Calculated properties

With DFT (r2SCAN), we obtain for Ca2Zn7F18 in #2 a gap slope with pressure of 27.1 meV/GPa, a calculated gap slope with log volume of -1.73 eV, a calculated least direct gap slope with log volume of -2.55 eV and a hydrostatic bulk modulus of 63.8 GPa.

With DFT (r2SCAN), we obtain for Sr2P2O7 in #12 a gap slope with pressure of 49.0 meV/GPa, a calculated gap slope with log volume of -4.00 eV, a calculated least direct gap slope with log volume of -4.72 eV and a hydrostatic bulk modulus of 81.6 GPa.

With r2SCAN+U, we obtain for FeV(PO4)2 in #11 a gap slope with pressure of -19.2 meV/GPa, a calculated gap slope with log volume of 1.22 eV, a calculated least direct gap slope with log volume of 1.21 eV, a log moment slope with log volume of 0.06 and a hydrostatic bulk modulus of 63.6 GPa.

Calculations on orthorhombic Ag2CrO4 with DFT (r2SCAN) yield a gap slope with pressure of -38.5 meV/GPa, a calculated gap slope with log volume of 2.50 eV, a calculated least direct gap slope with log volume of 1.58 eV and a hydrostatic bulk modulus of 64.9 GPa. Measurements on Ag2CrO4 (Pnma) find a bulk modulus of 52 GPa (powder, 295 K, X-ray diffraction in a diamond-anvil cell to 3.5 GPa).

With r2SCAN+rVV10, we obtain for (N2H6)(HPO3F)2 in #15 a gap slope with pressure of 77.5 meV/GPa, a calculated gap slope with log volume of -2.38 eV, a calculated least direct gap slope with log volume of -2.84 eV and a hydrostatic bulk modulus of 30.7 GPa.

With DFT (r2SCAN), we obtain for β-K2AgF4 a gap slope with pressure of -4.6 meV/GPa, a calculated gap slope with log volume of 0.16 eV, a calculated least direct gap slope with log volume of 2.10 eV, a log moment slope with log volume of 0.06 and a hydrostatic bulk modulus of 33.9 GPa.

With DFT (r2SCAN), we obtain for rhombohedral Ca3SiO5 in R3m a gap slope with pressure of 11.4 meV/GPa, a calculated gap slope with log volume of -1.23 eV, a calculated least direct gap slope with log volume of -1.23 eV and a hydrostatic bulk modulus of 108 GPa.

With r2SCAN+rVV10, we obtain for uzonite (As4S5) a gap slope with pressure of -183 meV/GPa, a calculated gap slope with log volume of 2.60 eV, a calculated least direct gap slope with log volume of 1.73 eV and a hydrostatic bulk modulus of 14.2 GPa.

With r2SCAN+rVV10, we obtain for Zn(NH3)CO3 in #33 a gap slope with pressure of 64.8 meV/GPa, a calculated gap slope with log volume of -1.47 eV, a calculated least direct gap slope with log volume of -1.47 eV and a hydrostatic bulk modulus of 22.7 GPa.

With DFT (r2SCAN), we obtain for Ac2O2Te in #139 a gap slope with pressure of 17.7 meV/GPa, a calculated gap slope with log volume of -1.13 eV, a calculated least direct gap slope with log volume of -0.96 eV and a hydrostatic bulk modulus of 64.3 GPa.

With r2SCAN+rVV10, we obtain for CH3N4NaO2 in #14 a gap slope with pressure of -13.1 meV/GPa, a calculated gap slope with log volume of 0.35 eV, a calculated least direct gap slope with log volume of 0.39 eV and a hydrostatic bulk modulus of 26.9 GPa.

With r2SCAN+rVV10, we obtain for C4H6CdO2S4 in C2/c a gap slope with pressure of -56.1 meV/GPa, a calculated gap slope with log volume of 0.94 eV, a calculated least direct gap slope with log volume of 0.91 eV and a hydrostatic bulk modulus of 16.9 GPa.

With DFT (r2SCAN), we obtain for BaVAsO6 in #149 a gap slope with pressure of -4.9 meV/GPa, a calculated gap slope with log volume of 0.51 eV, a calculated least direct gap slope with log volume of 0.51 eV and a hydrostatic bulk modulus of 104 GPa.

Calculations on Ho2S3 in #62 with DFT (r2SCAN) (remark: 4f levels left out) yield a gap slope with pressure of -40.8 meV/GPa, a calculated gap slope with log volume of 3.52 eV, a calculated least direct gap slope with log volume of 3.52 eV and a hydrostatic bulk modulus of 86.3 GPa.

Calculations on CaSn4Se5 in Immm with r2SCAN+rVV10 yield a gap slope with pressure of -56.4 meV/GPa, a calculated gap slope with log volume of 3.10 eV, a calculated least direct gap slope with log volume of 2.60 eV and a hydrostatic bulk modulus of 54.9 GPa.

Calculations on Sr4NiO6 in R-3c with r2SCAN+U yield a gap slope with pressure of 2.8 meV/GPa, a calculated gap slope with log volume of -0.29 eV, a calculated least direct gap slope with log volume of -0.29 eV and a hydrostatic bulk modulus of 102 GPa.

With r2SCAN+U, we obtain for Sr3NiPtO6 in #167 a gap slope with pressure of 14.2 meV/GPa, a calculated gap slope with log volume of -1.72 eV, a calculated least direct gap slope with log volume of -2.06 eV, a log moment slope with log volume of -0.01 and a hydrostatic bulk modulus of 121 GPa.

Calculations on LaRuSbO6 in #149 with DFT (r2SCAN) yield a gap slope with pressure of -3.0 meV/GPa, a calculated gap slope with log volume of 0.42 eV, a calculated least direct gap slope with log volume of 0.42 eV, a log moment slope with log volume of 0.10 and a hydrostatic bulk modulus of 139 GPa.

With r2SCAN+U+rVV10, we obtain for CuMn5O12 in #12 a gap slope with pressure of -5.6 meV/GPa, a calculated gap slope with log volume of 0.25 eV, a log moment slope with log volume of 0.11 and a hydrostatic bulk modulus of 44.3 GPa.

Calculations on GaH2(BH4) in #15 with r2SCAN+rVV10 yield a gap slope with pressure of -153 meV/GPa, a calculated gap slope with log volume of 1.35 eV, a calculated least direct gap slope with log volume of 1.23 eV and a hydrostatic bulk modulus of 8.8 GPa.

With r2SCAN+U, we obtain for CaV4O9 in #85 a gap slope with pressure of -21.1 meV/GPa, a calculated gap slope with log volume of 1.07 eV, a calculated least direct gap slope with log volume of 1.05 eV, a log moment slope with log volume of 0.17 and a hydrostatic bulk modulus of 50.7 GPa.

With DFT (r2SCAN), we obtain for Ti2ON2 in #1 a gap slope with pressure of -4.6 meV/GPa, a calculated gap slope with log volume of 1.04 eV, a calculated least direct gap slope with log volume of 1.04 eV and a hydrostatic bulk modulus of 228 GPa.

Calculations on CaNiF6 in R-3 with r2SCAN+U yield a gap slope with pressure of -8.9 meV/GPa, a calculated gap slope with log volume of 0.24 eV, a calculated least direct gap slope with log volume of 0.26 eV and a hydrostatic bulk modulus of 26.9 GPa.

With DFT (r2SCAN), we obtain for imiterite Ag2HgS2 a gap slope with pressure of 37.7 meV/GPa, a calculated gap slope with log volume of -2.13 eV, a calculated least direct gap slope with log volume of -2.15 eV and a hydrostatic bulk modulus of 56.5 GPa.